DFT results

CHGNet 0.3.0 (machine-learned potential) gives AlB2-type ScB2 (remark: without LO-TO splitting) a highest zone-center phonon of 569 cm⁻¹.

In experiments on unstrained K2CaC2O6 (R-3m), the highest zone-centre phonon is 1401 cm⁻¹ (Raman spectroscopy). PBE gives buetschliite (K2CaC2O6) (-1.5% biaxial strain parallel to (0001)) (remark: without LO-TO splitting) a highest zone-center phonon of 1396 cm⁻¹.

PET-MAD-S 1.6 (machine-learned potential) gives InGaAl2Sb4 [Amm2] (remark: without LO-TO splitting) a highest zone-center phonon of 314 cm⁻¹.

SevenNet-l3i5 (machine-learned potential) predicts that Zn7S3Se2Te2 [Imm2, orthorhombic] (remark: without LO-TO splitting) has a highest zone-center phonon of 292 cm⁻¹.